We ran r2SCAN+U+rVV10 on Co5(TeO3)4Br2 (C2/c) and found that its largest sphere-integrated spin magnetic moment is 2.58 μ_B and its E(best non-AM order) − E(best AM order) is -1.8 meV per magnetic atom. We ran r2SCAN meta-GGA on hexagonal Al3GeIrSnY3 (P-6) and found that its interband contribution to ε2 at 3 eV is 17 and its interband contribution to ε2 at 5 eV is 8.9. We ran r2SCAN meta-GGA on tetragonal IrRuZr6 (I4/mmm) and found that its interband contribution to ε2 at 0.5 eV is 84, its interband contribution to ε2 at 0.75 eV is 62, its interband contribution to ε2 at 1 eV is 37, its interband contribution to ε2 at 1.25 eV is 28, its interband contribution to ε2 at 1.5 eV is 25 and its interband contribution to ε2 at 2 eV is 27. When FePtSbO6 (P-31c) is calculated with r2SCAN+U shifted to the HSE06 gap, the refractive index for 589 nm light polarised normal to the c axis is 2.58 and the refractive index nc at 589 nm is 2.43. We ran r2SCAN+rVV10 on monoclinic C4H18Ca2Cl4O8 (P21/c) and found that its V/N is 10.5 Å3/atom. In the lab, it shows a volume of 10.97 Å³/atom (293 K, diffraction). We ran r2SCAN meta-GGA on Ti(SO4)2 (R3) and found that its effective mass of holes in the a–b plane is 36 m0 and its effective mass of holes in the c direction is 8.9 m0. When tetragonal AsBaCa (I4/mmm) is calculated with r2SCAN+rVV10 (remark: metallic, and in good metals electrons carry most of the heat), the K/G is 1.40, the longitudinal wave velocity is 3.96 km/s, the shear sound velocity is 2.40 km/s, the mean sound speed is 2.65 km/s, the Debye temperature (ΘD) is 248 K and the minimum lattice thermal conductivity κ_min is 0.48 W/m·K. We ran r2SCAN meta-GGA on monoclinic ordered NiGe0.75Si0.25 (Pm) and found that its (ρλ)_max (worst transport axis) is 15.7 ×10⁻¹⁶ Ω m². When tetragonal CuMgPt2 (I4/mmm) is calculated with r2SCAN meta-GGA, the Pt 5d orbital occupancy per atom is 9.3, the platinum 5d band centre (filled states only, Fermi level at zero) is -2.98 eV, the Cu 3d orbital occupancy per atom is 9.8 and the copper 3d band centre (filled states only, Fermi level at zero) is -2.28 eV. We ran GW (G0W0 from r2SCAN) on monoclinic Ag2In2S5Zn (Cm) and found that its quasiparticle weight at the valence band maximum is 0.75 and its renormalisation factor Z at the conduction-band minimum is 0.79. When LaMg3Bi3 (R-3) is calculated with r2SCAN+rVV10, the size of the Mg NMR quadrupolar coupling CQ is 1.76 MHz, the maximum magnesium nuclear quadrupole resonance (NQR) frequency is 0.528 MHz, the Vzz(Bi) is 13.8 ×10²¹ V/m², the η of the EFG at Bi is 0.80, the size of the Bi NMR quadrupolar coupling CQ is 141 MHz and the maximum bismuth nuclear quadrupole resonance (NQR) frequency is 22.2 MHz. We ran r2SCAN+U+rVV10 on monoclinic Mn(SO4)(OH)·2H2O (P21/c) and found that its elastic modulus c46 is 7.5 GPa. When tetragonal Au4CaHf (P4/mmm) is calculated with r2SCAN meta-GGA, the (ρλ)_max (worst transport axis) is 33.0 ×10⁻¹⁶ Ω m². We ran r2SCAN meta-GGA on tetragonal BaCaLa2Rh (P4/mmm) and found that its interband contribution to ε2 at 3 eV is 8.8 and its interband contribution to ε2 at 5 eV is 4.0. We ran r2SCAN meta-GGA on triclinic Ag2BaF8Zn (P-1) and found that its minimum Zn–F interatomic distance is 2.00 Å, its minimum Ag–F interatomic distance is 2.08 Å and its minimum Ba–F interatomic distance is 2.58 Å. We ran r2SCAN meta-GGA on tetragonal AlPt2V (P4/mmm) and found that its DOS at EF is 0.32 per eV per atom. When tetragonal AuPdPtZr (I-4m2) is calculated with r2SCAN meta-GGA, the mean Bader charge on zirconium atoms is 1.87 e, the mean Bader charge on palladium atoms is -0.39 e, the mean Bader charge on platinum atoms is -0.86 e and the mean Bader charge on gold atoms is -0.62 e. When hexagonal Ag6InSb (P-6m2) is calculated with r2SCAN meta-GGA, the density of states at the Fermi level with spin-orbit coupling is 0.24 per eV per atom. When orthorhombic Ag2AlSrZn (Imm2) is calculated with r2SCAN meta-GGA, the free-carrier plasma frequency is 5.69 eV, the vF,rms is 8.45 ×10⁵ m/s, the resistivity–mean free path product (ρλ) is 13.3 ×10⁻¹⁶ Ω m², the minimum unscreened plasma frequency is 4.49 eV, the maximum plasma frequency is 6.53 eV and the resistivity × MFP along the best axis is 10.1 ×10⁻¹⁶ Ω m². When monoclinic CeLa2Rb3Te6 (C2/m) is calculated with r2SCAN+rVV10, the magnetic moment per atom is 0.08 Bohr magnetons per atom. When orthorhombic CaGa4Sc2 (Immm) is calculated with r2SCAN meta-GGA, the elastic modulus c44 is 61.0 GPa, the elastic modulus c55 is 35.5 GPa and the elastic modulus c66 is 61.1 GPa. When β-BiFeO3 (Pnma) is calculated with r2SCAN meta-GGA, the TN is 578 K, the magnetic transition temperature (MFA) is 794 K, the Curie–Weiss temperature is -766 K, the magnon energy bandwidth is 91 meV and the maximum spin-wave velocity is 31 km/s. In experiments on BiFeO3 (rhombohedrally distorted perovskite, R3c), the Néel temperature is 370 °C. In experiments on BiFeO3 (R3c), the highest magnon energy is 72.5 meV (at 5 K, by inelastic neutron scattering, on co-aligned single crystals). We ran r2SCAN+rVV10 on triclinic C8H15ClN4O3 (P-1) and found that its C 2p orbital occupancy per atom is 2.6, its DOS-weighted average of E − E_VBM over occupied C 2p states is -5.39 eV, its H 1s orbital occupancy per atom is 0.5, its DOS-weighted average of E − E_VBM over occupied H 1s states is -6.60 eV, its O 2p orbital occupancy per atom is 4.9 and its DOS-weighted average of E − E_VBM over occupied O 2p states is -3.95 eV. We ran r2SCAN meta-GGA on VMnRuAl (F-43m) and found that its L* value is 80, its color coordinate a* is 2, its CIELAB b* is 5 and its C* is 5. We ran r2SCAN meta-GGA on orthorhombic Ag3Ba2Ga5 (Ibam) and found that its (ρλ)_max (worst transport axis) is 35.0 ×10⁻¹⁶ Ω m². When orthorhombic CaNiSn (Pnma) is calculated with r2SCAN meta-GGA, the interband contribution to ε2 at 0.5 eV is 63, the interband contribution to ε2 at 0.75 eV is 40, the interband contribution to ε2 at 1 eV is 27, the interband contribution to ε2 at 1.25 eV is 18, the interband contribution to ε2 at 1.5 eV is 13 and the interband contribution to ε2 at 2 eV is 9.7. When monoclinic AuHfTe3Tl (P21/m) is calculated with r2SCAN+rVV10, the energy above hull (E_hull) is 0.0 meV/atom, the E_coh is 3.99 eV/atom, the ρ is 9.15 g/cm^3 and the formation energy with SOC is -0.571 eV/atom. When orthorhombic CuInO5P (Pnma) is calculated with r2SCAN meta-GGA, the spacing between the uppermost valence band and the next one of like spin is 0.00 eV. We ran r2SCAN meta-GGA on orthorhombic AcMgNO (Pca21) and found that its size of the N NMR quadrupolar coupling CQ is 0.310 MHz and its maximum nitrogen nuclear quadrupole resonance (NQR) frequency is 0.307 MHz. When monoclinic GeLa2Pt6 (C2/m) is calculated with r2SCAN meta-GGA, the interband contribution to ε2 at 3 eV is 13 and the interband contribution to ε2 at 5 eV is 8.9. When rhombohedral GeLa8S4Se3 (R-3m) is calculated with r2SCAN+rVV10, the DOS at EF is 0.46 per eV per atom. When orthorhombic Ca2O4Pu (Pbam) is calculated with HSE06 hybrid DFT, the calculated VBM–CBM gap is 3.52 eV.